DFT results

Crystal, Symmetry, Case, Functional, Remark, Result, experiment
ordered Sr0.75Ca0.25FeO3, Amm2, "neutral Sr vacancy defect (site 1 of 3), pure-element reservoirs, 40-atom supercell", r²SCAN, -, formation energy 8.9 eV, -
VSnS4, P21/c, -, PET-OMat-S (machine-learned potential), -, volume 20 Å³ per atom, -
Mg2CuAl(110), P4mm, 4.2 Å slab, r²SCAN, -, work function 4.0 eV, -
AlSb, Cmcm, -, SOGGA, -, density of states within about 0.4 eV of the Fermi level 0.310 states/eV per atom, -
Ba2CdTeO6, Fm-3m, -, PBEsol, -, calculated widest gap near the Fermi level 1.109 eV; calculated gap between filled and empty levels 1.109 eV, "Ba2CdTeO6 (I4/m): band gap = 3.3 eV (powder, diffuse reflectance)"
CeCu2Si2, I4/mmm, "neutral Ce vacancy defect, pure-element reservoirs, 25-atom supercell", SevenNet-0 (machine-learned potential), -, formation energy 3.7 eV, -
ZnIn3AsSe4, P1, "neutral Ar interstitial, 36-atom cell", HSE06, -, calculated widest gap near the Fermi level 1.584 eV; calculated gap between filled and empty levels 1.584 eV, -
MgCdZn4S6, R3m, "Al substitutional on Cd, 1-in-4 replacement", PBEsol, -, calculated widest gap near the Fermi level 1.881 eV; calculated gap between filled and empty levels 0.000 eV, -
In6PSb5(100), C2, 13.6 Å slab, r²SCAN, -, electron affinity 4.0 eV, -
FeSb2, Pnnm, -, PBEsol, -, volume 19 Å³ per atom, volume = 20.32 Å³/atom (diffraction)
ordered Hf3In0.5Al0.5, P4/mmm, "Pb substitutional on Al, 1-in-4 replacement", HSE06, -, density of states within about 0.4 eV of the Fermi level 0.695 states/eV per atom, -
CaY2HfAs4, P2/m, "neutral As vacancy defect (next to 2 Ca, 1 Hf and 3 Y), pure-element reservoirs, 32-atom supercell", r2SCAN+SOC, doubtful: it includes the strain energy of another functional's geometry, formation energy 3.1 eV, -
YB6, Pm-3m, "Re substituting for Y, 1 in 8", optB88-vdW, -, density of states within about 0.4 eV of the Fermi level 0.132 states/eV per atom, -
RuRh5Al6(001), Immm, 12.6 Å slab, r2SCAN+D3(BJ)-ATM, -, calculated band gap 0.0 eV, -
LuScMn4C4, F222, -, HSE06, -, formation energy 0.4 eV per atom, -
Ir2AgZn9, P4/mmm, "Ni substitutional on Zn (site 1 of 4), 1-in-36 replacement", HSE06, doubtful: it includes the strain energy of another functional's geometry, substitution energy -0.2 eV, -
CaAuInGa(100), C2/m, 5.2 Å slab, HISS, -, calculated band gap 0.0 eV, -
zircon-type CeSiO4(110), -, 9.9 Å slab, HSE06, -, mean distance to the nearest neighbour 1.735 Å; distance between the film's outermost nuclei 9.213 Å; shortest distance between two atoms 1.628 Å, -
Sr3Sn5, Cmcm, -, r2SCAN+SOC, -, density of states within about 0.4 eV of the Fermi level 0.384 states/eV per atom, -
Sr4Bi2Sb, I-42d, "neutral Sb vacancy defect, supercell of 28 atoms", r2SCAN+SOC, -, density of states within about 0.4 eV of the Fermi level 0.328 states/eV per atom, -
YAuCuSi2(100), I-4m2, 6.1 Å slab, HSEsol, -, work function 4.3 eV, -
ordered LaPd2Sb1.5As0.5, P-4m2, "neutral Sb-on-Pd antisite (site 3 of 3), supercell of 30 atoms", HSE06, -, density of states within about 0.4 eV of the Fermi level 0.348 states/eV per atom, -
Au6Ag2Ge(010), Cmmm, 21.1 Å slab, PBEsol, -, surface energy 1.1 J/m², -
Cu2HfS2Se(001), C2/m, 13.3 Å slab, HSE06, -, ionization potential 5.1 eV, -